DFT results

| Compound | Symmetry | System | Method | Result | experiment |
|---|---|---|---|---|---|
| CoCrO4H2 | P-3m1 | - | r²SCAN+rVV10 | magnetic moment 0.0 μB per atom | - |
| wurtzite lithium bromide | - | - | r²SCAN | density ρ 2.88 g/cm3; atomisation energy per atom 3.20 eV per atom | LiBr (Fm-3m): cohesive energy 149 kcal/mol; LiBr (phase not stated): density 3.464 g/cm³ (298 K, cubic) |
| RbMo2Br4Cl3 | C2 | - | r²SCAN+rVV10 | formation energy from the elements -1.2 eV per atom | - |
| Cu1 Fe1 La2 O6 | P2<sub>1</sub>/c, #14 | - | r²SCAN | density ρ 6.95 g/cm3; energy relative to competing phases 15 meV per atom; atomisation energy per atom 5.88 eV per atom | - |
| Chevrel-phase GdMo<sub>6</sub>Se<sub>8</sub> | - | - | r²SCAN | volume 21 Å3/atom | - |
| Ni1 Sc1 | Pnma, #62 | - | PBE | volume 17 Å3/atom | Ni1 Sc1 (Pm-3m): volume 15.94 Å³/atom (diffraction) |
| Ca2 Ir1 Mn1 O6 | P2<sub>1</sub>/c, #14 | - | r²SCAN | magnetic moment 0.2 μB per atom | - |
| Be2 Ca2 N4 Zr1 | P2<sub>1</sub>/c, #14 | compare: mixture | RPBE | RPBE equilibrium volume 12.01 Å3/atom; RPBE formation energy -1.070 eV per atom | - |